DFT results

## InAlN2 in P3m1, No. 156, biaxial ε∥ = -0.8%, (0001) plane
DFT-PBE results
cell volume per atom: 13.1 Å3/atom

## ScAlAs2 in P3m1, No. 156
PET-MAD-S 1.6 (machine-learned potential) results
cell volume per atom: 25.7 Å3/atom

## RuRhNiAl3 in P4mm, No. 99
DFT (LDA) results
cell volume per atom: 12.5 Å3/atom

## ZrSiC2 in P63mc
DFT-r2SCAN results
cell volume per atom: 13.3 Å3/atom

## LaB6 in Pm-3m, No. 221, at p = 10 GPa
DFT-PBEsol results
cell volume per atom: 9.6 Å3/atom
experiment: LaB6 (Pm-3m) at ambient pressure: volume = 10.26 Å³/atom (diffraction)

## β-SiC, uniaxial strain ∥ [001]: +1%
DFT-PBEsol results
cell volume per atom: 10.4 Å3/atom
experiment: unstrained SiC (F-43m): volume = 10.35 Å³/atom (diffraction)

## Al, uniaxial strain ∥ [001]: +2%
MEAM (force field) results
cell volume per atom: 16.6 Å3/atom
experiment: unstrained Al (Fm-3m): volume = 16.41 Å³/atom (diffraction)

## rock-salt TaC in Fm-3m, +1.6% biaxial strain in the (001) plane
DFT-PBEsol results
cell volume per atom: 11.2 Å3/atom
experiment: unstrained TaC (Fm-3m): volume = 11.04 Å³/atom (diffraction)

## Sc2AlN3 in I4/mmm, No. 139
DFT-PBEsol results
cell volume per atom: 10.3 Å3/atom

## AlSb, at p = 8 GPa
DFT-PBE results
cell volume per atom: 26.6 Å3/atom
experiment: AlSb (F-43m) at ambient pressure: volume = 28.86 Å³/atom (diffraction)

## ZnSe, biaxial ε∥ = +2%, (001) plane
DFT-PBEsol results
cell volume per atom: 22.6 Å3/atom
experiment: unstrained ZnSe (F-43m): volume = 22.55 Å³/atom (diffraction)

## SnSi7 in P-4m2, No. 115
PET-OMat-S (machine-learned potential) results
cell volume per atom: 22.1 Å3/atom